First-principles data

We ran DFT-PBEsol on BiOsCa2O6 (space group No. 148) (-3% biaxial strain in the (0001) plane) and found that its net magnetic moment is 0.29 μB/atom. When AuPd4Fe (space group No. 47) (spins 90° spiral) is calculated with DFT (LDA), the net magnetic moment is 0.00 μB/atom. We ran DFT (LDA) on CoMoTi (space group No. 156) and found that its net magnetic moment is 0.13 μB/atom. When NiFe7 (space group No. 225) is calculated with DFT-r2SCAN (remark: not the ground state), the net magnetic moment is 2.55 μB/atom. We ran DFT-r2SCAN on Ga3Co4V (space group No. 63) (at 2.5 GPa) and found that its net magnetic moment is 0.26 μB/atom. We ran DFT-HSE06 on CrSn2 (space group P6222) and found that its net magnetic moment is 1.37 μB/atom. When Al2CoNi (space group No. 123) is calculated with HLE17, the net magnetic moment is 0.25 μB/atom. We ran DFT (LDA) on NiCo3Ta2Si4 (space group No. 115) and found that its net magnetic moment is 0.00 μB/atom. We ran DFT-PBEsol on clinopyroxene FeCaSi2O6 (spins ferromagnetic) and found that its net magnetic moment is 0.40 μB/atom. We ran EV93 on Rh2FeGe (space group No. 225) (on the lattice of FeCo2Ge) and found that its net magnetic moment is 0.85 μB/atom. Experiment gives unstrained Rh2FeGe (L21 type, tetragonally distorted, I4/mmm) a saturation moment per atom of 0.547 μB (77 K, in 3 kOe field, may be unsaturated). When Zn3Mn2Zr (space group No. 123) (-3% biaxial strain in the (001) plane, other dimensions held) is calculated with N12, the net magnetic moment is 0.00 μB/atom. We ran DFT-r2SCAN on Fe5B2Si (space group No. 140) (+2.4% uniaxial strain along [100]) and found that its net magnetic moment is 1.42 μB/atom. When unstrained Fe5B2Si (tetragonal Cr5B3-type, I4/mcm) is measured, the saturation moment per atom is 1.169 μB (powder, 10 K, M(H) magnetisation). We ran DFT-PBEsol on MnCa2O4 (space group No. 139) (on the lattice of Ca2TaO4) and found that its net magnetic moment is 0.43 μB/atom. When IrMnO4 (space group No. 4) is calculated with rVV10+SOC, the net magnetic moment is 0.43 μB/atom. We ran DFT-r2SCAN on Ga2Co4FeMn (space group No. 160) and found that its net magnetic moment is 1.24 μB/atom. When Fe2Hf (space group No. 227) (spins up-up-down-down) is calculated with WC, the net magnetic moment is 0.00 μB/atom. As measured, Fe2Hf (Fd-3m) has a net moment of 1.12 μB/atom (at 4.2 K). We ran OFR2 on VWTa2S8 (space group No. 156) (remark: doubtful) and found that its net magnetic moment is 0.13 μB/atom. When NpO2F2 (space group No. 166) (+3% uniaxial strain along [11-20]) is calculated with rVV10+SOC, the net magnetic moment is 0.15 μB/atom. When Co4Cu3Si (space group No. 139) is calculated with DFT (LDA), the net magnetic moment is 0.38 μB/atom. We ran r2SCAN+rVV10 on Pt2MnSe6 (space group No. 12) (spins alternating (010) planes) and found that its net magnetic moment is 0.00 μB/atom. When InPd2Pr (space group No. 225) (on the lattice of PrAg2In) is calculated with PBEsol+SOC, the net magnetic moment is 0.52 μB/atom. When Co5Zr (space group No. 216) (-3.6% uniaxial strain along [111], other dimensions held) is calculated with DFT (LDA), the net magnetic moment is 0.94 μB/atom. When Pt3Rh2Fe (space group No. 8) (on the lattice of FeCo2Pt3) is calculated with DFT-r2SCAN (remark: doubtful), the net magnetic moment is 0.42 μB/atom. We ran rVV10 on MoNbTaZrS8 (space group No. 25) and found that its net magnetic moment is 0.08 μB/atom. We ran DFT-HSE06 on MnPt3O6 (space group Cmmm) (remark: not the ground state) and found that its net magnetic moment is 0.50 μB/atom. We ran LDA+SOC on spinel Ni2GeO4 (-1.5% uniaxial strain along [110]) and found that its net magnetic moment is 0.57 μB/atom. We ran MS1 on PtRhCo8 (space group P4/m) (+3% biaxial strain in the (001) plane) and found that its net magnetic moment is 1.63 μB/atom. When MnI3 (space group P63/mcm) (spins up-down-up-down) is calculated with rev-vdW-DF2+SOC, the net magnetic moment is 0.00 μB/atom. When CrRuFeGa (space group F-43m) is calculated with SCAN, the net magnetic moment is 0.73 μB/atom. We ran r2SCAN+SOC on CaCuFeP2 (space group I-4m2) (remark: not the ground state) and found that its net magnetic moment is 0.43 μB/atom. We ran DFT-PBEsol on AuUCsSe3 (space group No. 63) and found that its net magnetic moment is 0.33 μB/atom. We ran LDA (VWN) on MnMgSe2 (space group No. 115) and found that its net magnetic moment is 1.25 μB/atom.